Simulation summary

[r2SCAN+D3(BJ)-ATM] Ca-In-Ga compound Ca2In8Ga (space group Cmmm), Cd_In defect (site 3 of 3), 1 in 24: density of states within about 0.4 eV of the Fermi level = 0.426 states/eV per atom
[r2SCAN meta-GGA] Y-Sc-Zn compound Y2ScZn (space group P4mm), Ca_Y defect (next to 1 Sc, 8 Y and 4 Zn), 1 in 16: density of states within about 0.4 eV of the Fermi level = 1.174 states/eV per atom
[DFT-LDA] Mg2ZnCdS4 (magnesium zinc cadmium sulfide) (space group Cm) (remark: doubtful: it includes the strain energy of another functional's geometry): energy of formation = -1.1 eV per atom
[PBEsol+D3] InGa3As4 (indium gallium arsenide) (space group P3m1), Vac_In⁰ defect, 32-atom cell, from the pure elements (remark: doubtful: it includes the strain energy of another functional's geometry): defect formation energy = 2.6 eV
[r2SCAN meta-GGA] GdFeO3-type lanthanum titanium trioxide: lattice constant a = 5.598 Å, lattice constant b = 7.887 Å, lattice constant c = 5.564 Å [measured: a = 5.619, b = 7.916, c = 5.637 Å (290 K, X-ray diffraction, on the paper's own axes)]
[SevenNet-l3i5 (machine-learned potential)] Nb-Au compound NbAu (space group Cmme) (remark: doubtful: it relaxed to a cell whose proportions differ from the given one's by over 8%): lowest optical phonon at the zone centre (negative if imaginary) = 51.99 cm⁻¹
[r2SCAN meta-GGA] Hf-Zr-Pt-Al compound HfZr2Pt3Al3 (space group Amm2) (remark: doubtful: the cells may differ in a second way, such as a distortion that only some of them made, so their differences needn't come from the stated change): density of states within about 0.4 eV of the Fermi level = 0.572 states/eV per atom
[r2SCAN+rVV10] Ta3Al2C (tantalum aluminum carbide) (space group P4_132), Ni_Al defect, 1 in 16 (remark: doubtful): substitution energy = -0.5 eV
[r2SCAN+D3(BJ)-ATM] Mo2S5Se5W3 (space group Cm), sheet, 1 layer (remark: doubtful): electron affinity = 3.9 eV
[GGA-PBEsol] Ta4Ru3Al (space group P4/mmm), (110) surface, 8.5 Å film: surface energy = 2.3 J/m²
[HSE06 hybrid DFT] sodium nickelate (space group Pmmn), (100) surface, 8.4 Å film: ionization potential = 4.7 eV
[r2SCAN+SOC] FrLiPo (space group P4/nmm), (100) surface, 10.3 Å film (remark: doubtful: it includes the strain energy of another functional's geometry): surface energy = 0.2 J/m²
[HSE12s] Au13Cu3 (space group Amm2), neutral Au vacancy (site 2 of 7), 32-atom cell: density of states within about 0.4 eV of the Fermi level = 0.205 states/eV per atom
[GGA-PBEsol] NaCl (space group Immm), S substituting for Cl, under +0.75% of biaxial strain in the (110) plane, 1 in 16: net spin moment of the cell = 0.998 μB, largest spin moment on one atom = 0.479 μB
[MS-B86bl] ZrTiCu2Si4 (zirconium titanium copper silicide) (space group P4mm): density of states within about 0.4 eV of the Fermi level = 0.394 states/eV per atom
[HSE06 hybrid DFT] GeNaSb (space group P6_3mc), Sn_Sb defect, 1 in 8: calculated gap between filled and empty levels = 0.000 eV
[SevenNet-l3i5 (machine-learned potential)] Mg2Cd3S3Te2 (space group R3m): volume = 29 Å³ per atom
[r2SCAN+SOC] Pt-Ga-Sn compound Pt4GaSn (space group P4/mmm), Zn_Ga defect, 1 in 4: density of states within about 0.4 eV of the Fermi level = 0.351 states/eV per atom
[MACE-MPA-0 (machine-learned potential)] In4P2AsSb (space group Pmm2), Ge substituting for P (site 3 of 3), 1 in 8: substitution energy = 0.7 eV
[r2SCAN meta-GGA] tetragonal indium(III) sulfide, Ge_In defect (site 1 of 3), 1 in 16: calculated gap between filled and empty levels = 0.000 eV
[optB88-vdW] Pb5SSe4 (space group I4/m), Ge_Pb defect (next to 2 S and 4 Se), 1 in 15 (remark: doubtful: it includes the strain energy of another functional's geometry): substitution energy = 1.0 eV
[EAM (force field)] W-Co-Al compound WCo4Al (space group P-3m1) (remark: without LO-TO splitting): top optical phonon = 405 cm⁻¹
[r2SCAN meta-GGA] Nb4VC5 (niobium vanadium carbide) (space group C2/m), S_C defect (next to 4 Nb and 2 V), 1 in 15: lattice constant a = 10.51 Å, lattice constant b = 3.158 Å, lattice constant c = 7.739 Å, mean distance from the doped site to its 6 nearest neighbours = 2.449 Å, change in volume per atom = 3.005 %
[r2SCAN meta-GGA] TlZnCl3 (space group Cc), Te substituting for Cl (site 2 of 3), 1 in 18: net spin moment of the cell = 1 μB, largest spin moment on one atom = 0.444 μB